DFT results

| Formula | Symmetry | Theory | Result | experimental value |
|---|---|---|---|---|
| MnPt8 | I4/mmm | r2SCAN meta-GGA | mass density 19.69 g cm⁻³; energy relative to competing phases -3 meV atom⁻¹; cohesive energy per atom 5.65 eV per atom; density of states at the Fermi level 0.87 per eV per atom | - |
| Bi2CuFeO6 | R3 | r²SCAN+U+rVV10 | volume 11.9 Å^3/atom | - |
| CaPd<sub>3</sub>Si<sub>2</sub> | C2/m, #12 | r2SCAN meta-GGA | heat of formation -0.79 eV per atom | - |
| CdTe | - | r²SCAN+rVV10 | modulus of elasticity in shear 13.6 GPa; E-modulus 36.8 GPa | shear modulus = 14.2 GPa, Young's modulus = 38 GPa (polycrystal, 298 K) |
| GaAsSe<sub>3</sub> | Cmc2<sub>1</sub>, #36 | HSE06 hybrid DFT | calculated band gap 0.90 eV | - |
| CuMgInTe<sub>3</sub>(110) surface | I-42d, #122 | r²SCAN+rVV10 | specific surface energy 0.46 J m-2 | - |
| ordered CoGa<sub>0.5</sub>Al<sub>0.5</sub>(102) surface | P4/mmm, #123 | r2SCAN meta-GGA | WF 4.64 eV | - |
| BaGeN<sub>2</sub> | Cmce, #64 | HSE06 hybrid DFT | calculated band gap 3.41 eV | - |
| Ta6Fe16Ge7 | Fm-3m | r2SCAN meta-GGA | largest atomic magnetic moment 2.51 μB; magnetic polarization J 0.00 T; magnitude of the spin polarisation of the Fermi-level density of states 0.00 %; magnetic energy difference ΔE = E<sub>other</sub> − E<sub>FM</sub> (lowest-energy other order) -41 meV per magnetic atom | - |
| ZnCrO(PO<sub>4</sub>) | C2/c, #15 | r²SCAN+U | calculated band gap 2.64 eV | - |
| anticotunnite Na<sub>2</sub>S | - | r²SCAN+rVV10 | mass density 2.08 g cm⁻³; energy relative to competing phases 29 meV atom⁻¹; cohesive energy per atom 3.02 eV per atom | Na2S (Fm-3m): density = 1.856 g/cm³ (293 K), cohesive energy = 208 kcal/mol (298 K) |
| Ho<sub>2</sub>CTe | R-3m, #166 | r²SCAN+rVV10 | bulk modulus 98 GPa | - |
| Hf<sub>3</sub>TiN | C2/m, #12 | r2SCAN meta-GGA | heat of formation -0.78 eV per atom | - |
| orthorhombic PdSn | - | r2SCAN meta-GGA | volume 19.5 Å^3/atom | volume = 18.74 Å³/atom (diffraction) |
| NbMoO4 | Cmmm | HSE06 hybrid DFT | magnetic moment per atom 0.00 μB per atom | - |
| AsS<sub>2</sub> | P2<sub>1</sub>, #4 | HSE06, with r²SCAN's spin-orbit correction | calculated absorber band gap in the cell 2.05 eV | - |